{"formula": "4H-SnS2", "xc": "HSE06+D3", "calculated smallest direct gap [eV]": 2.37, "calculated band gap with SOC [eV]": 2.00, "ρ [g cm⁻³]": 4.64, "energy above the convex hull of competing phases [meV atom⁻¹]": -81, "measured": "band gap 2.22 eV (4-layer polytype, optical absorption); SnS2 (P-3m1): smallest direct gap 2.88 eV (optical measurement); SnS2 (berndtite, P-3m1): density 4.5 g/cm³ (synthetic)"}
{"formula": "Cs2Ti4O9", "sg": "C2/m", "xc": "DFT-HSE06", "calculated smallest direct gap [eV]": 4.90, "calculated band gap with SOC [eV]": 4.85, "ρ [g cm⁻³]": 4.41, "energy above the convex hull of competing phases [meV atom⁻¹]": -18}
{"formula": "monoclinic Ba2ZnO3", "sg": "#15", "xc": "DFT-HSE06", "calculated smallest direct gap [eV]": 4.42}
{"formula": "triclinic PrBi7Ti6O24", "sg": "#1", "xc": "DFT-HSE06", "remark": "4f levels left out", "calculated smallest direct gap [eV]": 4.09, "calculated band gap with SOC [eV]": 3.72}
{"formula": "Cu2Al2TeS3", "sg": "C2", "xc": "DFT-HSE06", "calculated smallest direct gap [eV]": 2.38, "calculated band gap with SOC [eV]": 2.35}
{"formula": "Cd4BeTe5", "sg": "I-4", "xc": "DFT-HSE06", "calculated smallest direct gap [eV]": 1.95}
{"formula": "triclinic Y2ZnCo2(CN)12", "sg": "#1", "case": "ISPIN = 1", "xc": "DFT-r2SCAN", "calculated smallest direct gap [eV]": 2.13}
{"formula": "triclinic Ba7MgW8O32", "sg": "#1", "xc": "B3LYP", "calculated smallest direct gap [eV]": 6.34, "ρ [g cm⁻³]": 6.00, "energy above the convex hull of competing phases [meV atom⁻¹]": 28}
{"formula": "tetragonal TbPS4", "sg": "#142", "xc": "DFT-HSE06", "remark": "4f levels left out", "calculated smallest direct gap [eV]": 3.24, "calculated band gap with SOC [eV]": 3.20}
{"formula": "tetragonal Cu2MgSiTe4", "sg": "#121", "xc": "DFT-HSE06", "calculated smallest direct gap [eV]": 1.67, "calculated band gap with SOC [eV]": 1.43, "ρ [g cm⁻³]": 5.11, "energy above the convex hull of competing phases [meV atom⁻¹]": -2}
{"formula": "SrAgSF", "sg": "P4/nmm", "xc": "DFT-HSE06", "calculated smallest direct gap [eV]": 2.37, "calculated band gap with SOC [eV]": 2.36}
{"formula": "tetragonal Tl5Hg2I4Br5", "sg": "#140", "xc": "DFT-HSE06", "calculated smallest direct gap [eV]": 2.83, "calculated band gap with SOC [eV]": 2.64}
{"formula": "tetragonal TlGaSe2", "sg": "#140", "xc": "DFT-HSE06", "calculated smallest direct gap [eV]": 0.93, "calculated band gap with SOC [eV]": 0.73, "measured": "TlGaSe2 (C2/c): band gap 1.93 eV"}
{"formula": "cubic Er3Cu3Sb4", "sg": "#220", "xc": "HSE06+D3", "remark": "4f levels left out", "calculated smallest direct gap [eV]": 0.77}
{"formula": "monoclinic LaPO4", "sg": "#14", "xc": "DFT-HSE06", "calculated smallest direct gap [eV]": 7.62, "calculated band gap with SOC [eV]": 7.50, "measured": "optical gap 8.0 eV (host exciton creation energy near 10 K), band gap 8.7 eV"}
{"formula": "orthorhombic Ca2GeO4", "sg": "#55", "xc": "DFT-HSE06", "calculated smallest direct gap [eV]": 4.75, "ρ [g cm⁻³]": 4.37, "energy above the convex hull of competing phases [meV atom⁻¹]": 159, "measured": "Ca2GeO4 (α): density 3.62 g/cm³"}